First-principles data

Compound	Symmetry	Case	Method	Remark	Result	experimental value
Ag-Cu-Al compound AgCuAl4	#124	-	rev-vdW-DF2	-	volume 16.3 Å³/atom	-
GaAlBP3	C2221	-	PBEsol	-	volume 16.9 Å³/atom	-
sodium palladium carbide (Na2PdC2)	#164	-3.6% uniaxial strain parallel to [0001]	PET-MAD-S 1.6+D3(BJ) (machine-learned potential)	-	E_strained − E_unstrained 29.24 meV atom⁻¹; stress along the uniaxial loading direction (positive for tension) -15.91 GPa	-
Ca-Co-Pt compound Ca2CoPt3	#12	-	r2SCAN	-	net magnetization 0.00 Bohr magnetons per atom	-
V-Pd compound V3Pd2	#139	-	HSE06	-	lowest q = 0 optical phonon frequency ν_opt (minus sign if imaginary) 87.13 cm-1	-
gallium aluminum nitride (GaAlN2)	#166	+2.25% uniaxial strain parallel to [0001]	r2SCAN	-	theoretical lowest direct band-gap energy E_dir 2.952 eV	-
AlIn5P3As3	#156	-	PBEsol	-	volume 25.8 Å³/atom	-
Mg-Hf-Pt-Zn compound MgHfPtZn	#216	external pressure of 15 GPa	PBEsol	-	lowest q = 0 optical phonon frequency ν_opt (minus sign if imaginary) 124.2 cm-1	-
In2BNAs2	#8	-	PBEsol	-	density of electronic states g(E) within roughly 0.2 eV on either side of the Fermi level 0.105 states/eV per atom; GH 41.77 GPa; E_Hill 108.4 GPa; polycrystalline Poisson's ratio ν (Hill average) 0.297; aggregate compressional wave velocity VP 4.871 km/s; S-wave velocity of the polycrystalline material 2.617 km/s	-
Co3Ni	Pm-3m	at 6 GPa	LDA	-	volume 9.8 Å³/atom	-
β-B2O3	-	-	r2SCANh	-	theoretical lowest direct band-gap energy E_dir 10.61 eV	-
CdRb2F2Cl2	#139	external pressure of 1.5 GPa	PET-MAD-S 1.6+D3(BJ) (machine-learned potential)	-	volume 22.3 Å³/atom	-
hafnium molybdenum oxide (HfMo2O8)	#164	-	HSE06+D3	doubtful: two programs disagree under rVV10	cell length c 6.110 Å	-
Ti2TaSi3C6	#156	-	vdW-DF2	doubtful: it includes the strain energy of another functional's geometry	formation energy -0.20 eV/atom	-
cadmium zirconium oxide (Cd2ZrO4)	#55	-	r2SCAN	-	total (electronic + ionic) dielectric constant 27.5	-
Zr-Au-Ga compound ZrAuGa	#216	+1.5% uniaxial strain parallel to [001]	DD-PBE0	-	theoretical lowest direct band-gap energy E_dir 0.713 eV	-
tetragonal PtS	-	-1% uniaxial strain parallel to [100]	HSE06	-	theoretical lowest direct band-gap energy E_dir 1.771 eV; E_strained − E_unstrained 0.994 meV atom⁻¹; stress along the uniaxial loading direction (positive for tension) -1.707 GPa	PtS (tetragonal, B17, P42/mmc): band gap = 0.64 eV (polycrystal, thermal gap, p-type)
1T-PdSe2	#164	-2% uniaxial strain parallel to [0001]	r2SCAN	-	volume 20.2 Å³/atom	unstrained PdSe2 (Pbca): volume = 21.20 Å³/atom (diffraction)
KAsO3	#148	-	PBEsol	-	theoretical band gap Eg 3.11 eV	-
Sr-Mg-Zn-Al compound SrMgZn2Al2	#164	-	GAM	doubtful: it relaxed to a cell whose proportions differ from the given one's by over 8%	density of electronic states g(E) within roughly 0.2 eV on either side of the Fermi level 0.390 states/eV per atom	-
GaIn2Cd3P3Se3	#8	under biaxial strain of +1.6% in the (010) plane	r2SCAN	-	E_strained − E_unstrained 4.804 meV atom⁻¹; average of the two in-plane principal stresses (tension taken as positive) 1.827 GPa	-
Co2SbAsO2	#4	-	PBEsol	-	volume 12.3 Å³/atom	-
Pt-Au-Al compound PtAu2Al	#140	-	BEEF-vdW	-	formation energy -0.32 eV/atom	-
BiIn2Ni4Ti4Sb	#82	-	PET-OMat-S+D3(BJ) (machine-learned potential)	-	volume 17.1 Å³/atom	-
Rh2Ti2AsP	#115	-	optB86b-vdW	-	formation energy -0.91 eV/atom	-
Rh	#139	-	LDA	-	volume 13.6 Å³/atom	Rh (Fm-3m): volume = 13.75 Å³/atom (diffraction)
palmierite-type Nb2Ba3O8	-	-	r2SCAN	without LO-TO splitting	maximum zone-center phonon frequency (no LO-TO splitting) 856 cm-1	-
magnesium cadmium oxide (Mg3CdO4)	#44	-	r2SCAN	-	volume 12.2 Å³/atom	-
CdMg3TeS3	#160	+0.5% uniaxial strain parallel to [11-20]	r2SCAN50	-	theoretical lowest direct band-gap energy E_dir 4.901 eV	-
copper nitride (Cu3N)	#182	-	PBEsol	-	formation energy 0.38 eV/atom	Cu3N (Pm-3m): formation enthalpy = 17.78 kcal/mol (298 K)
Mg-Zn-In compound Mg3ZnIn2	#123	-	PET-OMat-S (machine-learned potential)	doubtful: it relaxed to a cell whose proportions differ from the given one's by over 8%	lowest q = 0 optical phonon frequency ν_opt (minus sign if imaginary) 46.23 cm-1	-
titanium vanadium cobalt phosphide (TiVCo2P2)	#115	-	r2SCAN	-	volume 13.0 Å³/atom	-